DFT results

sulvanite Cu3VS4 [P-43m]; HSE; calculated least direct gap 2.38 eV
TlLaCd2Se4 [P-3m1]; r2SCAN+rVV10; calculated least direct gap 1.24 eV
cryolite-type Cl6Na3Sc; HSE; calculated least direct gap 5.65 eV
Cs2KNO3 [I4cm]; r2SCAN+rVV10; calculated least direct gap 0.10 eV
NdO4Ta [P21/c]; HSE (remark: 4f levels left out); calculated least direct gap 5.34 eV
Br4Ga2Hg3S2 [C2/m]; HSE; calculated least direct gap 3.23 eV
BiF6Sb [R3]; HSE; calculated least direct gap 6.29 eV
rhombohedral SbI3 [R-3]; r2SCAN+rVV10; calculated least direct gap 2.27 eV; vs observed: band gap = 2.3 eV
N2ThZn [R-3m]; HSE; calculated least direct gap 3.12 eV
CuLiS3Zr [P21/m]; HSE; calculated least direct gap 1.64 eV
K2ThWO6 [Fm-3m]; HSE; calculated least direct gap 3.94 eV
Cs2I4TeZr [P4mm]; r²SCAN; calculated least direct gap 1.91 eV
SiS4 [I41/amd]; r2SCAN+rVV10; calculated least direct gap 0.70 eV
CsInSnTe4 [I-4]; HSE; calculated least direct gap 1.83 eV
FHgO3S [P-1]; HSE; calculated least direct gap 4.87 eV
TeZn; HSE; calculated least direct gap 2.32 eV; vs observed: band gap = 2.39 eV (2 K)
AgAl2Cl8Na [I-4]; HSE; calculated least direct gap 5.57 eV
KBaBi [P-62m]; HSE; calculated least direct gap 0.78 eV
BaNaSb [Pnma]; HSE; calculated least direct gap 1.38 eV
BrRhTe [C2/m]; HSE; calculated least direct gap 1.49 eV
InO3Rb2Sb [R3m]; HSE; calculated least direct gap 1.86 eV; density 4.51 g/cm³
ClSSb [Pna21]; HSE; calculated least direct gap 2.57 eV
SiBCP [R3m]; HSE; calculated least direct gap 2.89 eV
zinc-blende MgTe; r²SCAN; calculated least direct gap 3.10 eV; vs observed: band gap = 3.4 eV (zincblende, direct, low temperature)